Calculated properties

| formula | symmetry | measured | theory | mean atomic volume [A^3/atom] |
|---|---|---|---|---|
| Ce3AcTe2F8 | P3m1, No. 156 | - | r²SCAN+U | 18 |
| calcium thiosilicate | Ama2, No. 40 | - | r2SCAN | 23 |
| UO2Cl | Pmma, No. 51 | - | r²SCAN+rVV10 | 21 |
| Ba2TeSe3 | C2, No. 5 | - | r²SCAN+rVV10 | 33 |
| U4FeSi3 | I4/mcm | - | r2SCAN | 19 |
| boron trichloride | P63/m, No. 176 | volume 26.21 Å³/atom (diffraction) | r²SCAN+D4 | 26 |
| Cr3O8 | P-3 | - | r2SCAN | 14 |
| Eu2NI | R-3m | - | r2SCAN | 25 |
| Hf9Zr4Fe23 | Amm2, No. 38 | - | r2SCAN | 15 |
| Na2Pb2Fe5O11 | P1, No. 1 | - | r²SCAN+rVV10 | 13 |
| SrNi2PtO6 | C2, No. 5 | - | r2SCAN | 13 |
| barium zinc oxysulfide | Cmcm, No. 63 | volume 19.47 Å³/atom (240 K, diffraction) | r²SCAN+rVV10 | 19 |